Simulation summary

| formula | space group | case | measured | theory | remark | result |
|---|---|---|---|---|---|---|
| (100) monoclinic MnSi$_{2}$V surface | P2$_{1}$, No. 4 | t$_{film}$ = 4.6 Å | - | PBEsol | - | surface energy σ 2.31 J m⁻² |
| PtPdGeSi | P21/m | (010) surface, 5.4 Å film | - | SevenNet-0 (machine-learned potential) | - | surface energy σ 0.86 J m⁻² |
| orthorhombic CdSSeZn | I2$_{1}$2$_{1}$2$_{1}$, No. 24 | - | - | PW91 | doubtful: it includes the strain energy of another functional's geometry | enthalpy of formation -0.69 eV per atom |
| Sr2ZrSnO6 | I4/m | - | - | r2SCAN | - | lattice parameter a 5.743 Å; unit cell dimension c 8.277 Å; ρ 5.854 g/cm³; mean nearest-neighbor separation 2.174 Å; mean Sr–neighbor distance (8 nearest neighbors) 2.748 Å |
| rhombohedral Br$_{6}$SnZn | R3, No. 146 | 2D form, 2-layer | - | PBE+D3 | - | EA 5.53 eV |
| orthorhombic BiI$_{2}$S$_{2}$Sb | Pmn2$_{1}$, No. 31 | - | - | PBE+D4 | doubtful | direction-averaged hole mass m$_{h}$ (harmonic mean) 0.558 m₀ |
| monoclinic S$_{3}$SeSn$_{2}$ | C2/m, No. 12 | 2D form, 2-layer | - | PET-MAD-S 1.6+D3(BJ) (machine-learned potential) | - | cleavage energy E$_{cl}$ 0.30 J m⁻² |
| galena (PbS) | Fm-3m | - | a = 5.94 Å (cubic), density 7.6 g/cm³ (cubic, 298 K) | PBE | - | lattice parameter a 6.003 Å; ρ 7.346 g/cm³; mean nearest-neighbor separation 3.002 Å; shortest nearest-neighbor distance 3.002 Å |
| (10$\bar{1}$1) trigonal CaMg$_{2}$Sb$_{2}$ surface | P$\bar{3}$m1, No. 164 | t$_{film}$ = 10.6 Å | - | PBE | doubtful: it includes the strain energy of another functional's geometry | surface energy σ 0.70 J m⁻² |
| titanium disilicide | - | (010)-oriented film, with a thickness of about 8 Å | - | PBE | - | electron work function 4.50 eV |
| monoclinic GeO$_{7}$SiY$_{2}$ | Cm, No. 8 | $\mathrm{Si_{Ge}}^{×}$, 55 atoms per supercell | - | PBE0 | - | computed max. energy gap near E$_{F}$ 7.082 eV; computed HOMO-LUMO gap 7.082 eV |
| orthorhombic MoSi$_{4}$W | Cmmm, No. 65 | $\mathrm{Va_{Si}}^{×}$ (next to 3 Mo, 5 Si and 2 W), 36 atoms per supercell | - | PBEsol | - | electronic density of states near the Fermi level (within about 0.4 eV) 0.304 states/eV per atom |
| CoPd3Ni2 | C2/m | - | - | EAM (force field) | - | minimum optical phonon frequency ω$_{min}$ at the Γ point (imaginary modes negative) 73.87 cm^-1 |
| rhombohedral CoFeSi$_{4}$ | R$\bar{3}$m, No. 166 | - | - | PBEsol | - | enthalpy of formation -0.48 eV per atom |
| In$_{2}$SSe | - | 2D form | - | r2SCAN | doubtful | ionization potential (IP) 6.49 eV |
| (100) orthorhombic zirconium titanate surface | Pmn2$_{1}$, No. 31 | t$_{film}$ = 7.8 Å | - | HSE06 | - | EA 2.87 eV |
| zinc-blende GaP | F-43m | - | band gap 2.25 eV (zincblende, 300 K) | HSEsol | - | computed E$_{gap}$ 2.23 eV |
| rhombohedral zinc silicon nitride | R3m, No. 160 | $\mathrm{Va_{N}}^{×}$ (next to 1 Si), 28 atoms per supercell | - | PBE | - | total magnetization of the cell 0.999 μB; maximum local spin moment 0.141 μB |
| Cd2ZnS2Se | Imm2 | (010) surface, 4.1 Å film | - | HSE06@PBE | - | ionization potential (IP) 6.20 eV |
| hexagonal MoS$_{2}$Te$_{2}$W | P$\bar{6}$m2, No. 187 | - | - | HSE06 | - | computed HOMO-LUMO gap 0.121 eV |
| hexagonal AgCaP | P$\bar{6}$2m, No. 189 | $\mathrm{Zn_{Ag}}$, 1 out of 9 | - | PBEsol | - | substitution energy 0.71 eV |
| rhombohedral C$_{2}$Ge$_{2}$Si$_{3}$Sn | R3m, No. 160 | $\mathrm{P_{C}}$ (next to 4 Si), doped with 25% phosphorus | - | PBEsol | - | electronic density of states near the Fermi level (within about 0.4 eV) 0.190 states/eV per atom |
| (010) orthorhombic CdMgO$_{4}$Zn$_{2}$ surface | Amm2, No. 38 | t$_{film}$ = 7.9 Å | - | PBEsol | doubtful: the gap is so narrow that the bands may be crossed or inverted | computed direct band gap 0.052 eV |
| trigonal AsGa$_{2}$P | P3m1, No. 156 | $\mathrm{Va_{As}}^{×}$, 36 atoms per supercell | undoped AsGa2P (alloy, F-43m): band gap 2.0 eV (300 K) | HSE03 | doubtful: the step to a band edge, which was taken from another method's bands, may not hold here | computed max. energy gap near E$_{F}$ 0.543 eV; computed HOMO-LUMO gap 0.000 eV |
| orthorhombic CNNb$_{2}$ | Imm2, No. 44 | - | - | LDA | - | electronic density of states near the Fermi level (within about 0.4 eV) 0.512 states/eV per atom |
| Sb2SSeTe | P21/m | (010) surface, 6.1 Å film | - | rVV10 | doubtful: the cell's symmetry or starting geometry may have kept it from a lower structure | electron work function 4.72 eV |
| (100) tetragonal CdNa$_{2}$SnTe$_{4}$ surface | I$\bar{4}$2m, No. 121 | t$_{film}$ = 4.1 Å | - | PBEsol | - | computed E$_{gap}$ 1.33 eV |
| zinc-blende GaN | F-43m | - | C11 285 GPa (4.7 K, picosecond acoustics); GaN (F-43m): Young's modulus 293 GPa (film, Berkovich nanoindentation), C12 149 GPa (film, 515 nm, 295 K, surface Brillouin scattering), C44 157.7 GPa (film, 515 nm, 295 K, surface Brillouin scattering); GaN (P63mc): shear modulus 118 GPa, Poisson's ratio 0.18 (single crystal, 298 K) | PBE | - | VRH shear modulus G 102.7 GPa; VRH-averaged elastic modulus E 256.7 GPa; elastic constant C$_{11}$ 252.1 GPa; elastic constant C$_{12}$ 130.1 GPa; elastic constant C$_{44}$ 145.6 GPa; ν$_{VRH}$ 0.249 |
| stishovite (SiO2) | P42/mnm | (001) surface, 5.4 Å film | SiO2 (phase not stated): mean surface energy 0.287 J/m² | non-SCC DFTB (tight binding) | - | surface energy σ 0.40 J m⁻² |
| orthorhombic Al$_{4}$As$_{3}$P | Pmm2, No. 25 | $\mathrm{As_{Al}}^{×}$ (next to 2 As and 2 P), supercell size: 32 atoms, reference: pure elements | - | revPBE+D3(BJ) | doubtful: it includes the strain energy of another functional's geometry | defect formation enthalpy ΔH$_{f}$ 2.33 eV |
| MgCd | Pmma | (110) surface, 6.9 Å film | - | PBE | - | electronic density of states near the Fermi level (within about 0.2 eV) 0.418 states/eV per atom |
| PtPI | P3m1 | sheet, 4 layers | - | PBE+D3(BJ) | doubtful | electron work function 4.21 eV |